[PBEsol] gamma-SnF2, +1.5% uniaxial strain parallel to [001]: V/N = 17.5 Å³/atom; vs experiment: unstrained SnF2 (P212121): volume = 18.11 Å³/atom (diffraction)
[LDA] Ni3AgCuIn [P-6m2] (remark: doubtful): electronic DOS in a window of about ±0.2 eV centered on the Fermi energy = 0.658 states/eV per atom
[PBE] HfNbN2 [Pmmn]: calculated density = 11.12 g/cc, mean nearest-neighbour (NN) spacing = 2.232 angstrom, a = 3.058 angstrom, cell length b = 5.502 angstrom, c-axis lattice parameter = 5.314 angstrom, ⟨dNN⟩ (Nb site, 6-fold coordination) = 2.230 angstrom
[PET-MAD-S 1.6 (machine-learned potential)] IrCu [P-6m2], uniaxial [1-100] strain of -2.25%, laterally clamped: energy relative to the unstrained structure = 9.336 meV/atom, uniaxial stress (+ tensile, − compressive) = -10.56 GPa
[PBE+D3(BJ)] ordered WSe1.5Te0.5 [P-3m1], P-3m1 ordered phase, 24% dissimilar pairs: enthalpy of formation = -0.41 eV atom⁻¹
[PET-OMat-S (machine-learned potential)] Mg2Pb [Fm-3m], +1.5% biaxial strain in the (001) plane: lowest optical-branch frequency at the BZ center (negative for an imaginary mode) = 157.0 cm^-1
[EAM (force field)] Mg6AuPd [P4/mmm]: lowest optical-branch frequency at the BZ center (negative for an imaginary mode) = 70.75 cm^-1
[SevenNet-l3i5 (machine-learned potential)] GaScSi2O7 [C2] (remark: without LO-TO splitting): highest Γ-point phonon frequency = 1091 cm^-1